Calculated properties

* ordered WS$_{0.5}$Se$_{1.5}$ [Pmc2$_1$, #26], atomically thin sheet, 1 layer: LDA (remark: doubtful) VBM depth below vacuum 5.67 eV
* Co2PtPdSi4 [Pm]: PBEsol lattice parameter a 5.241 angstrom, cell length b 3.394 angstrom, cell length c 5.860 angstrom
* ordered In$_{0.25}$Ga$_{0.75}$P$_{0.25}$As$_{0.5}$Sb$_{0.25}$ [Pm, #6]: HSE06 (remark: doubtful: the step to a band edge, which was taken from another method's bands, may not hold here) calculated band gap 0.00 eV
* (100)-oriented silica surface [Pna2$_1$, #33], 5.1 Å film: PBEsol average nearest-neighbour interatomic distance 1.624 angstrom, minimum nearest-neighbour distance 1.605 angstrom
* In$_6$PSb$_5$ [P-3m1, #164], Sn$_\text{Sb}$ (site 2 of 3), 20% Sn: PBE (remark: doubtful: the k-mesh, or the interpolation on it, may be too coarse) DOS near E$_F$ (about ±0.4 eV) 0.557 states/eV per atom
* (0001)-oriented dhcp copper surface, 10.3 Å film: PW91 DOS near E$_F$ (about ±0.2 eV) 0.323 states/eV per atom
* (100)-oriented ordered Sn$_{0.5}$Si$_{0.5}$O$_2$ surface [I-4, #82], 7.9 Å film: r2SCAN VBM depth below vacuum 8.76 eV
* (10-10)-oriented Al$_2$Ru$_6$Nb$_3$Ti surface [P-3m1, #164], 11.3 Å film: r2SCAN work function 3.88 eV
* anti-CdI2-type Ti2O [P-3m1]: PBEsol lattice parameter a 2.953 angstrom, cell length c 4.728 angstrom, D$_{calc}$ 5.196 g/cm³, average nearest-neighbour interatomic distance 2.111 angstrom, minimum nearest-neighbour distance 2.111 angstrom [experimental value: a = 2.96 Å (anti-CdI2 type, 298 K), density 5 g/cm³ (hexagonal, X-ray density)]
* rock salt aluminum nitride: LDA atomic volume 8.0 Å3/atom [experimental value: AlN (P63mc): volume 10.43 Å³/atom (diffraction)]
* BiSb$_3$S$_3$Te$_3$ [Cm, #8], atomically thin sheet, 2 layers: PBE+D3(BJ) cleaving energy 0.47 J/m2
* (110)-oriented ordered Cs$_{0.5}$K$_{0.5}$F surface [P4/mmm, #123], 11.4 Å film: r2SCAN average nearest-neighbour interatomic distance 2.739 angstrom, film thickness (nucleus to nucleus) 9.062 angstrom, minimum nearest-neighbour distance 2.570 angstrom